First-principles data

| compound | space group | system | theory | remark | result | experimental value |
|---|---|---|---|---|---|---|
| rocksalt NaH | - | [001] axis strained by +2.4%, remaining dimensions unchanged | PBEsol | - | lowest zone-centre optic mode frequency (negative when imaginary) 447.2 cm⁻¹; average high-frequency dielectric constant 3.241; n∞ (orientational average) 1.800; birefringence (ne − no) 0.014 | unstrained NaH (B1, Fm-3m): refractive index 1.47 (at 589 nm) |
| GeO | P4/nmm | at 1.5 GPa | r2SCAN+rVV10 | - | lowest zone-centre optic mode frequency (negative when imaginary) 131.2 cm⁻¹ | - |
| Ag3VO4 | C2/c | - | PBEsol | - | lowest zone-centre optic mode frequency (negative when imaginary) 40.94 cm⁻¹ | - |
| ScGe2NbO6 | Amm2 | - | MACE-MPA-0 (machine-learned potential) | - | lowest zone-centre optic mode frequency (negative when imaginary) 79.73 cm⁻¹ | - |
| Tl3AsS3 | R3m | -1% biaxial strain in the (11-20) plane | PBEsol | - | lowest zone-centre optic mode frequency (negative when imaginary) 22.30 cm⁻¹ | - |
| NbGe2Sb | R3m | - | PET-OMat-S (machine-learned potential) | doubtful: it relaxed to a cell whose proportions differ from the given one's by over 8% | lowest zone-centre optic mode frequency (negative when imaginary) 74.03 cm⁻¹ | - |
| PbCdSe2 | R-3m | - | PBE | - | lowest zone-centre optic mode frequency (negative when imaginary) 49.39 cm⁻¹ | - |
| ZnSnN2 | R3m | - | SevenNet-l3i5 (machine-learned potential) | - | lowest zone-centre optic mode frequency (negative when imaginary) 89.88 cm⁻¹ | - |
| MgHg2S2Se | P3m1 | - | SevenNet-l3i5 (machine-learned potential) | - | lowest zone-centre optic mode frequency (negative when imaginary) 25.64 cm⁻¹ | - |
| CsSbF6 | R-3 | - | LDA | - | lowest zone-centre optic mode frequency (negative when imaginary) 84.26 cm⁻¹; average high-frequency dielectric constant 2.283; n∞ (orientational average) 1.511; birefringence (ne − no) 0.012 | refractive index 1.406 (powder, at 589 nm, along c, grain immersion in white light) |
| ordered Zr0.5Hf0.5O2 | P-4m2 | (001)-plane biaxial strain: +1% | PBE | - | lowest zone-centre optic mode frequency (negative when imaginary) -25.61 cm⁻¹ | - |
| tetragonal PbTiO3 | P4mm | [100] axis strained by +2.4%, remaining dimensions unchanged | PBE | - | lowest zone-centre optic mode frequency (negative when imaginary) 91.31 cm⁻¹; average high-frequency dielectric constant 6.029; n∞ (orientational average) 2.455 | unstrained PbTiO3 (P4mm): electronic permittivity 6.25, refractive index 2.6977 (at 589 nm) |